Simulation summary

Compound  Symmetry  System  Theory  Remark  Result  experiment
CsPdTlAs2  Imma, orthorhombic  -  r2SCAN  -  D_calc 5.68 g cm⁻³; formation energy with respect to competing phases 108 meV/atom; cohesive energy E_c 2.86 eV per atom  -
La4Lu  I4/m, tetragonal  -  r2SCAN  -  maximum on-site magnetic moment 0.34 μB; saturation magnetization 0.00 T; unsigned degree of spin polarisation at E_F 0.0 %; energy by which FM order is favored over the best competing order -14 meV per magnetic atom  -
Ca2NF  R-3m, rhombohedral  -  r2SCAN+rVV10  -  total magnetic moment per atom 0.0 μB/atom  -
Sn2P2S6  Pc  -  r2SCAN+rVV10, at 0 K, by one route  -  spontaneous electric polarisation (P_s) 30.3 μC cm⁻²  spontaneous polarisation = 15 μC/cm² (ferroelectric, single crystal, 293 K, optical hysteresis loop)
PdSeO3  C2/m, monoclinic  -  derived from perturbation theory for the dielectric response (r2SCAN)  -  birefringence in the layer plane 0.304  -
KCuSnSe3  P222_1, orthorhombic  -  a calculation of effective masses (r2SCAN on HSE06's structure, without spin-orbit coupling)  -  average hole effective mass 1.95 m_e; electron density-of-states effective mass 0.18 m_e; electron effective mass in the lightest direction 0.17 m_e; electron effective mass in the heaviest direction 0.23 m_e; energy of the next band above the CBM at the same k-point, relative to the CBM 1.01 eV; valence-band DOS effective mass 7.27 m_e  -
AuSbI3Br  P1, triclinic  -  r2SCAN  -  total magnetic moment per atom 0.0 μB/atom  -
Tl2SrHfS4  C2/c, monoclinic  start: r²SCAN  G₀W₀@r2SCAN  -  minimum direct G0W0 band gap (r2SCAN starting point) 2.88 eV; offset of the smallest direct gap above the band gap in G0W0 starting from r2SCAN 0.43 eV  -
α-ThSi2-type LaSi2  I4_1/amd, tetragonal  -  PET-MAD  -  MLIP-predicted thermal pressure coefficient αK_T at 300 K 3.24 MPa/K  -
La2CoMnO6  C2/m, monoclinic  -  r2SCAN  -  maximum on-site magnetic moment 2.66 μB; saturation magnetization 0.60 T; energy by which FM order is favored over the best competing order 7 meV per magnetic atom  La2CoMnO6 (P21/c): saturation moment per atom = 0.568 μB (powder, 5 K, vibrating-sample magnetometry at 5 T)
LiAl2  I4/mmm  -  PBEsol  -  ΔH_f -0.1 eV per atom  -
CsNa2Sb  Pmmn  -  r2SCAN+rVV10  -  D_calc 3.28 g cm⁻³; formation energy with respect to competing phases 2 meV/atom; cohesive energy E_c 2.02 eV per atom  -
cubic perovskite RbMgF3  -  -  HSE06  -  calculated E_g (direct) 9.73 eV  -
K2ZnGeS4  P4_2/nnm, tetragonal  -  r2SCAN+rVV10 with independent particles and HSE06's gap, at 589 nm  -  birefringence at 589 nm (if below the direct band gap) 0.004; refractive index n at 589 nm (below the direct band gap) 2.24  -
SrZnSb2  P4/nmm, tetragonal  -  r2SCAN, for the best-conducting or the mean polarisation  above a zero of ε1 at 1.73 eV that is too damped to count  lowest plasmon energy ħω_p (highest-conductivity or averaged polarization) 13.32 eV  -
CsGeI3  Pmn21  -  r2SCAN+rVV10  -  total magnetic moment per atom 0.0 μB/atom  -